{"formula": "monoclinic ordered W0.25Mo0.75SSe", "sg": "Pm", "case": "(001) in-plane biaxial strain of -2%", "xc": "HSE06@PBE", "calculated band gap [eV]": 1.37}
{"formula": "cubic Sr2InNbO6", "sg": "Fm-3m", "case": "fixed Sr2InVO6 cell", "xc": "DFT (r2SCAN)", "calculated band gap [eV]": 4.45}
{"formula": "tetragonal La2S2Te", "sg": "I4/mmm", "case": "pressurized to 2 GPa", "xc": "HSE06@PBE", "calculated band gap [eV]": 1.92}
{"formula": "monoclinic ordered YBiSe1.5Te1.5", "sg": "Cm", "xc": "DFT (LDA)", "calculated band gap [eV]": 0.91}
{"formula": "orthorhombic ordered Ti0.5Zr0.5O2", "sg": "Cmmm", "xc": "hybrid DFT (HSE06)", "calculated band gap [eV]": 3.65, "measured": "Ti0.5Zr0.5O2 (alloy, Pbcn): band gap = 3.65 eV (diffuse reflectance at room temperature)"}
{"formula": "monoclinic LuNbO4", "sg": "P2/c", "xc": "DFT (r2SCAN)", "calculated band gap [eV]": 3.82}
{"formula": "anatase-type ZrO2", "case": "(001) in-plane biaxial strain of +1.5%", "xc": "GW (G₀W₀@PBE)", "calculated band gap [eV]": 5.45, "measured": "unstrained ZrO2 (phase not stated): band gap = 5.8 eV (indirect)"}
{"formula": "trigonal ordered SnS0.5Se1.5", "sg": "P3m1", "case": "(0001) in-plane biaxial strain of -0.75%", "xc": "DFT (LDA)", "calculated band gap [eV]": 0.41}
{"formula": "HfZrGe2O8", "sg": "I-4", "case": "-4.5% biaxial strain in the (001) plane", "xc": "GW (G₀W₀@PBE)", "calculated band gap [eV]": 6.27}
{"formula": "orthorhombic BC2N", "sg": "P2221", "case": "uniaxially strained by +1% along [001]", "xc": "DFT (PBEsol)", "calculated band gap [eV]": 2.09, "measured": "unstrained BC2N (phase not stated): band gap = 2.0 eV"}
{"formula": "hcp Mg", "case": "pressurized to 1.5 GPa", "xc": "PW91", "calculated band gap [eV]": 0.00, "measured": "Mg (hex, P63/mmc) at ambient pressure: band gap = 0 eV (a metal, no gap)"}
{"formula": "rhombohedral ordered Sn0.5Ge0.5Se0.5Te0.5", "sg": "R3m", "case": "uniaxially strained by +1% along [0001]", "xc": "HSE06@PBE", "calculated band gap [eV]": 0.68}
{"formula": "NbWMo2Se8", "sg": "Pmm2", "case": "+1.5% biaxial strain in the (010) plane", "xc": "DFT (LDA)", "calculated band gap [eV]": 0.00}
{"formula": "YTe", "sg": "P-6m2", "case": "+2.25% biaxial strain in the (0001) plane", "xc": "DFT (PBE)", "calculated band gap [eV]": 0.00, "measured": "unstrained YTe (Fm-3m): band gap = 0 eV (a metal, no gap)"}
{"formula": "orthorhombic Si9C", "sg": "Imm2", "case": "+2.25% shear deformation between [001] and [010]", "xc": "DFT (LDA)", "calculated band gap [eV]": 0.00}
{"formula": "Na3LiCl4", "sg": "P-43m", "xc": "DFT (r2SCAN)", "calculated band gap [eV]": 5.72}